Computed values

According to DFT (r2SCAN), 9R Li has a London penetration depth without defects in r2SCAN, with any correction for spin-orbit coupling of 34 nm, a coherence length without defects in r2SCAN, with any correction for spin-orbit coupling of 5306 nm, a product of λ and the phonons' mean square energy in r2SCAN, with any correction for spin-orbit coupling of 230 meV² and a logarithmic mean energy of the phonons that couple in r2SCAN, with any correction for spin-orbit coupling of 20.6 meV.
According to r²SCAN+rVV10, BaZnAsF (#129) has an energy of formation of -2.1 eV per atom.
At the AMSET without the carriers' screening of phonons (r²SCAN's bands fitted to HSE06's, with spin-orbit coupling) level, CdBe₂Se₃ (#36) (temperature: 600, bands: hse06, carriers: holes, doping: 19) shows a Seebeck coefficient with 10¹⁹ holes per cm³ at 600 K by AMSET of 385 μV/K, a peak power factor with holes at 600 K by AMSET of 8.7 μW/(cm K²), a peak power factor with holes at 600 K by AMSET along the best axis of 9.6 μW/(cm K²), a ratio of the best axis's peak power factor with holes at 600 K by AMSET to the worst axis's at that doping of 1.3 and a peak figure of merit with holes at 600 K for an assumed lattice of 0.37.
According to r²SCAN+rVV10, wolframite-type MgWO₄ (#13) has an energy of formation of -2.7 eV per atom. Measurements on MgWO4 (P2/c) find a formation enthalpy of -1518.3 kJ/mol (298 K, drop solution calorimetry).
At the DFT (r2SCAN) level, Ti2AgC (P63/mmc) shows a volume of 14 Å³ per atom.
According to r²SCAN with independent particles and r²SCANh's gap, at long wavelengths, Mg₂Ge₂As₃P (#5) (gap: own, wavelength: 800, thickness: 500) has a long-wave refractive index by independent particles of 3.01 and a long-wave birefringence by independent particles of 0.061.
According to DFT (r2SCAN), TiNi7 (P4/mmm) has a volume of 11 Å³ per atom.
According to r²SCAN+rVV10, Cu₂HgSiTe₃S (#8) has an energy of formation of -0.2 eV per atom.
According to hybrid DFT (HSE06), Na₅AsS₄Br₂ (#38) has a theoretical band gap of 3.2 eV.
At the DFT (r2SCAN) level, the (115) surface of Ta2Au (Fmmm) shows a work function of 4.4 eV.
According to DFT (r2SCAN), TaGe₂ (#180) has a volume of 16 Å³ per atom. In the lab, TaGe2 (P6222) shows a volume of 15.79 Å³/atom (diffraction).
According to r²SCAN+rVV10, a (110)-oriented surface of ZnSnAsP (#24) has a surface energy of 0.9 J/m².
According to DD-r²SCANH with spin-orbit coupling, Sc6WO12 (R-3) has an excess of the least direct gap over the band gap by DD-r2SCANH of 0.06 eV.
At the Boltzmann equation in r²SCAN+rVV10, with Hg's mass set to 112.4 level, Mg₂HgCdSe₄ (#121) (temperature: 300, grain: 20, mass of: Hg, mass: 112.4) shows a share of the lattice thermal conductivity that is tunnelling between modes at 300 K by the Boltzmann equation in r2SCAN, with one element's mass changed of 4.60 %, a share of the heat-carrying phonons' scattering that is by four-phonon collisions at 300 K by the Boltzmann equation in r2SCAN, with one element's mass changed of 29.4 %, a free path beyond which half of the heat is carried at 300 K by the Boltzmann equation in r2SCAN, with one element's mass changed of 24.9 nm, a lattice thermal conductivity along a at 300 K by the Boltzmann equation in r2SCAN, with one element's mass changed of 2.82 W/(m K), a lattice thermal conductivity along b at 300 K by the Boltzmann equation in r2SCAN, with one element's mass changed of 2.82 W/(m K) and a lattice thermal conductivity along c at 300 K by the Boltzmann equation in r2SCAN, with one element's mass changed of 1.88 W/(m K).
At the Boltzmann equation in r²SCAN+rVV10 level, CdZn₄Se₅ (#82) (temperature: 300) shows a mean lattice thermal conductivity at 300 K by the Boltzmann equation in r2SCAN of 8.32 W/(m K), a lattice thermal conductivity in its worst direction at 300 K by the Boltzmann equation in r2SCAN of 7.95 W/(m K), a ratio of the best direction's lattice thermal conductivity to the worst's at 300 K by the Boltzmann equation in r2SCAN of 1.07, a mean width of the phonons, as a share of their frequency, at 300 K by the Boltzmann equation in r2SCAN of 1.36 % and a share of the lattice thermal conductivity that is tunnelling between modes at 300 K by the Boltzmann equation in r2SCAN of 1.94 %.
At the r²SCAN+rVV10 level, Cu₂ZnSiTe₃S (#8) shows an energy of formation of -0.3 eV per atom.
According to DFT (r2SCAN), a (130)-oriented surface of Ba₈In₈O₁₉ (#8) (remark: may be polar) has a surface energy of 1.0 J/m².
At the hybrid DFT (HSE06) level, Li₃As (#194) shows a theoretical least direct gap of 2.54 eV, a density of 2.52 g/cm³ and an energy above competing phases of -124 meV/atom. As measured, Li3As (P63/mmc) has a density of 2.42 g/cm³ (hexagonal, calculated from crystal structure).
At the r²SCAN+rVV10 level, the (21-30) surface of wurtzite InP (P63mc) shows a surface energy of 0.8 J/m². When InP (F-43m) is measured, the surface energy is 0.86 J/m² (single crystal, (110) face, indentation bend fracture).
At the DFT (r2SCAN) level, In₂AlN₃ (#8) shows an energy of formation of -0.5 eV per atom.
According to DFT (r2SCAN), the (20-1) surface of Cs2Sb4O11 (C2/m) has an ionization potential of 6.0 eV.
According to DFT (r2SCAN), a (112̄0)-oriented surface of CaZnSeS (#156) has a surface energy of 0.3 J/m².
At the r²SCAN's bands fitted to HSE06's (with spin-orbit coupling) level, rock-salt SrSe (Fm-3m) shows a band gap of the bands used, in HSE06 with spin-orbit coupling of 2.92 eV.
At the Boltzmann transport at a constant relaxation time (r²SCAN's bands fitted to HSE06's, with spin-orbit coupling) level, CaMg5Sb4 (P-3m1) (temperature: 900, bands: hse06, doping: 19) shows a Seebeck coefficient with 10¹⁹ electrons per cm³ at 900 K from the bands alone of -416 μV/K, a conductivity mass with 10¹⁹ electrons per cm³ at 900 K of 0.34 mₑ, a complexity factor with 10¹⁹ electrons per cm³ at 900 K of 4.5, a peak power factor with electrons at 900 K for 10 fs of 47.6 μW/(cm K²), a peak power factor with electrons at 900 K for 10 fs along the best axis of 68.7 μW/(cm K²) and a ratio of the best axis's peak power factor with electrons at 900 K to the worst axis's at that doping of 12.4.
At the r²SCAN+rVV10 level, Na₂Zr(OH)₆ (#148) shows a shear modulus of 25 GPa and a Young's modulus of 60 GPa.
According to DFT (r2SCAN), Mg₄ZnS₅ (#160) has a bulk modulus of 63 GPa.
According to DFT (r2SCAN), PbZrO₄ (#13) has a bulk modulus of 150 GPa.
According to r²SCAN+rVV10, HoSnBi (Cmcm) has an energy of formation of -0.7 eV per atom.
At the DFT (r2SCAN) level, YMo₂Fe₅Co₅ (#2) shows a bulk modulus of 156 GPa.
According to Boltzmann equation in the hybrid HSE06, stannite Cu2ZnSiTe4 (I-42m) (temperature: 300) has a mean lattice thermal conductivity at 300 K by the Boltzmann equation in HSE06 of 7.20 W/(m K), a lattice thermal conductivity in its worst direction at 300 K by the Boltzmann equation in HSE06 of 6.10 W/(m K), a ratio of the best direction's lattice thermal conductivity to the worst's at 300 K by the Boltzmann equation in HSE06 of 1.27, a mean width of the phonons, as a share of their frequency, at 300 K by the Boltzmann equation in HSE06 of 1.10 % and a share of the lattice thermal conductivity that is tunnelling between modes at 300 K by the Boltzmann equation in HSE06 of 1.00 %.
At the r²SCAN+rVV10 level, AgCuSnTe₃ (#9) shows a density of 6.11 g/cm³, an energy above competing phases of 34 meV/atom and a cohesive energy of 3.18 eV/atom.
According to DFT (r2SCAN), the (010) surface of Ag2ZnSiO4 (Pc) has an ionization potential of 5.7 eV.